compound; symmetry; system; experiment; method; result
Ag1 Mg1 Pd1 Zn1; F4̄3m; on the lattice of MgRhPdZn; -; DFT (r2SCAN); "density of states within about 0.2 eV of the Fermi energy 0.290 states/eV per atom; avg. Fermi velocity vF 11.87 10⁵ m/s; orientationally averaged unscreened plasma frequency 8.996 eV; direction-averaged ρλ 7.618 10⁻¹⁶ Ω m²"
Br6 In2 K1 Y1; R3; -; -; hybrid DFT (HSE06); mean atomic volume 39 Å^3/atom
KIF2; P63/mmc; +3% biaxial strain in the (10-10) plane; -; LDA+SOC; mean atomic volume 24 Å^3/atom
S; P4₂/mnm; -; S (Fddd): volume = 25.52 Å³/atom (diffraction); HSE06+D3(BJ); mean atomic volume 21 Å^3/atom
La2 Li3 Mg1 Pd4; C222; -; -; DFT (r2SCAN); "density of states within about 0.4 eV of the Fermi energy 0.401 states/eV per atom; highest Γ-point phonon frequency of the simulation cell 401.9 cm-1"
Heusler LiPd₂Ge; -; -; -; PET-OMAD-S (machine-learned potential); "elastic stiffness constant C11 131.3 GPa; elastic stiffness constant C12 135.1 GPa; elastic stiffness constant C44 71.01 GPa"
Hg4SnSe3Te2; R3m; -; -; DFT (r2SCAN); mean atomic volume 26 Å^3/atom
In1 P1 S1 Zn1; R3m; on the lattice of ZnGaPS; -; DD-RSH-CAM; calculated E_gap 2.2 eV
Eu1 Se1 Sn1 Te1; R3̄m; -; -; HISS; net spin moment 1.8 μ_B/atom
Bi1 Cl6 Hg1 Rb1; P312; -; -; DFT (r2SCAN); highest Γ-point phonon frequency of the simulation cell 246.6 cm-1
Au4 Cu1 Ni1; P4/mmm; -; -; r²SCAN+rVV10; density of states within about 0.2 eV of the Fermi energy 0.421 states/eV per atom
TaNiB4; Cmmm; -; -; DFT (LDA); density of states within about 0.4 eV of the Fermi energy 0.350 states/eV per atom